Calculated properties

Task: estimate the PBE result for CuAu-ordered Ga₂PAs (-1% biaxial strain in the (100) plane) (remark: without LO-TO splitting).
Answer: top zone-centre optical mode 340 cm^-1

Task: estimate the PW91 result for ScGe2TaO6 [Fm-3m].
Answer: mean atomic volume 13.0 Å³ per atom

Q: What does PBEsol give for Ca1 Cu1 O1 S1 [Pmmm] (remark: doubtful)?
A: The density of states N(E) averaged over approximately EF ± 0.2 eV is 0.238 states/eV per atom.

Q: What does PET-OMat-S (machine-learned potential) give for NiSnN2 [P3m1]?
A: The minimum optical phonon frequency ω_min at the Γ point (imaginary modes negative) is 73.80 cm^-1.

Task: estimate the revPBE result for GaTaC₂ (gallium tantalum carbide) [P6₃mc] (remark: without LO-TO splitting).
Answer: top zone-centre optical mode 819 cm^-1

Task: estimate the optB88-vdW result for FeNiB [Fmmm] (-2% biaxial strain in the (010) plane).
Answer: calculated energy band gap 0.00 eV

Task: estimate the PBEsol result for Li1 S2 Sb1 [Pmmm] (at 8 GPa).
Answer: cell length a 3.257 Å, cell parameter along the b axis 3.434 Å, lattice constant c 6.837 Å, density ρ 4.187 g/cm³, nearest-neighbor distance averaged over all atoms 2.333 Å and d_min(Li–first shell) 2.274 Å

Task: estimate the PBE result for h-ScN [P6₃/mmc].
Answer: mean atomic volume 13.5 Å³ per atom
In the lab, ScN (Fm-3m) shows a volume of 11.46 Å³/atom (diffraction).

Task: estimate the PBEsol result for GaAl₂Sb₃ (gallium aluminum antimonide) [Imm2] (+1.5% uniaxial strain along [010]).
Answer: minimum optical phonon frequency ω_min at the Γ point (imaginary modes negative) 58.21 cm^-1

Task: estimate the r2SCAN result for HfWO5 [I4mm].
Answer: calculated energy band gap 1.95 eV

Q: What does PBE0@PBE give for Cd2 O7 Sb2 [Fd3̄m]?
A: The calculated energy band gap is 2.49 eV.

Task: estimate the EAM (force field) result for TiCoAgAl intermetallic [P4mm] (remark: doubtful: it relaxed to a cell whose proportions differ from the given one's by over 8%).
Answer: c44 48.32 GPa, Voigt-Reuss-Hill Poisson ratio ν_VRH 0.345, longitudinal wave speed cL in a polycrystal 4.973 km/s, transverse elastic wave velocity in the polycrystal 2.416 km/s and θD from the mean sound velocity 322.5 K

Task: estimate the PBE0@PBE result for BeZnO₂ (beryllium zinc oxide) [P3m1] (-1.5% uniaxial strain along [1-100], other dimensions held).
Answer: calculated minimum direct band gap 4.686 eV

Task: estimate the rev-vdW-DF2 result for BaSnCl₄ (barium tin chloride) [R3̄m].
Answer: density ρ 3.684 g/cm³, nearest-neighbor distance averaged over all atoms 3.007 Å, cell length a 5.055 Å, lattice constant c 24.30 Å and ⟨dNN⟩ (Ba site, 6-fold coordination) 3.123 Å

Task: estimate the PBE result for LiFe₆Ga₄ intermetallic [R3̄m].
Answer: density of states N(E) averaged over approximately EF ± 0.4 eV 0.553 states/eV per atom, spin polarisation near the Fermi level -36.19 % and max. atomic spin moment ms 2.112 μB

Task: estimate the PBE result for YNbO₄ (yttrium niobium oxide) [P4̄m2] (remark: doubtful).
Answer: conduction-band effective mass 0.63 m0

Q: What does mBJ give for Ba1 Hf1 O6 Sr1 Ti1 [F4̄3m] (-2.25% biaxial strain in the (001) plane, other dimensions held)?
A: The calculated energy band gap is 3.72 eV.

Task: estimate the GFN1-xTB (tight binding) result for a 2D sheet of Mo2 S5 Se3 W2 (+2.4% uniaxial strain in its plane, at right angles to a shortest lattice vector).
Answer: calculated energy band gap 1.50 eV

Q: What does SCAN give for Au4Cl3Br [P4/mmm] (remark: doubtful)?
A: The density of states N(E) averaged over approximately EF ± 0.2 eV is 0.187 states/eV per atom.

Q: What does PBEsol give for chalcopyrite AgGaS2 [I-42d] (started as Cc) (remark: doubtful)?
A: The mean high-frequency relative permittivity is 7.545.
Experiment gives it an electronic permittivity of 5.7 (optical reflectivity).

Task: estimate the PET-MAD-S 1.6+D3(BJ) (machine-learned potential) result for rhombohedral GaLaO3 [R-3c] (+1.2% biaxial strain in the (0001) plane).
Answer: mean atomic volume 11.8 Å³ per atom
In experiments on unstrained GaLaO3 (R-3c), the volume is 11.91 Å³/atom (diffraction).

Task: estimate the PBEsol result for YIr₅ intermetallic [P6/mmm].
Answer: B0 260 GPa

Task: estimate the PBEsol result for HfTiO4 [P-421m] (remark: doubtful).
Answer: conduction-band effective mass 3.47 m0

Q: What does PBE give for Ta2O5 [I4/mmm] (at 2 GPa)?
A: The mean atomic volume is 18.7 Å³ per atom.
Experiment gives Ta2O5 (Pmmm) at ambient pressure a volume of 12.73 Å³/atom (diffraction).

Q: What does r2SCAN give for LiPt₇ intermetallic [Fm3̄m] (+1.6% uniaxial strain along [110])?
A: The density ρ is 19.12 g/cm³, the nearest-neighbor distance averaged over all atoms is 2.750 Å, the d_min(Li–first shell) is 2.750 Å, the maximum distance from Li to its first-shell neighbors is 2.802 Å and the mean lateral strain ε_lat is -0.546 %.

Task: estimate the PBE+U result for Gd2Ru3Tl9 [Cmcm].
Answer: formation enthalpy 0.17 eV per atom

Task: estimate the LDA result for PdAu₃ intermetallic [P6̄m2].
Answer: θD from the mean sound velocity 191.7 K

Q: What does PBE give for TaNb₆Co₆C₈ (tantalum niobium cobalt carbide) [P6/m]?
A: The max. atomic spin moment ms is 0.000 μB.

Task: estimate the MACE-MPA-0 (machine-learned potential) result for C6 Si5 Sn1 [P3m1] (+1.2% biaxial strain in the (0001) plane).
Answer: mean atomic volume 11.7 Å³ per atom

Task: estimate the MACE-MPA-0 (machine-learned potential) result for wurtzite CuCl.
Answer: total energy with respect to the NaCl-type structure -178.1 meV atom⁻¹

Q: What does rigid-ion Morse (force field) give for SrCaO₂ (strontium calcium oxide) [P6̄m2] (remark: without LO-TO splitting)?
A: The top zone-centre optical mode is 579 cm^-1.

Q: What does PBE0 give for Ba₂SnTiO₆ (barium tin titanium oxide) [Fm3̄m] (-2% biaxial strain in the (001) plane)?
A: The calculated minimum direct band gap is 5.232 eV.